Calculated properties

Within r²SCAN, CoPtSi4 in P4/mmm is found to have a mean atomic volume of 14.1 Å3/atom.

Experiment gives PdSe2 (Pbca) a volume of 21.20 Å³/atom (diffraction). PdSe2 in Pnnm was studied in MS0, where its mean atomic volume equals 20.4 Å3/atom.

Within r²SCAN, Li3Ba2SrP3 in R32 is found to have a mean atomic volume of 24.5 Å3/atom.

Within LDA, CrGe2 in P6_222 is found to have a mean atomic volume of 13.2 Å3/atom.

Zr3Ir2PdAl3 in P-62m was studied in HSEsol, where its mean atomic volume equals 17.0 Å3/atom.

CdZnSSe in R3m was studied in PET-MAD-S 1.6 (machine-learned potential), where its mean atomic volume equals 24.0 Å3/atom.

Rb2NaLuF6 in I4/m was studied in SevenNet-l3i5 (machine-learned potential), where its mean atomic volume equals 17.6 Å3/atom.

When unstrained BaTiO3 (R3m) is measured, the volume is 12.84 Å³/atom (diffraction). rhombohedral BaTiO3 (+1% uniaxial strain parallel to [11-20]) was studied in PBEsol, where its mean atomic volume equals 12.7 Å3/atom.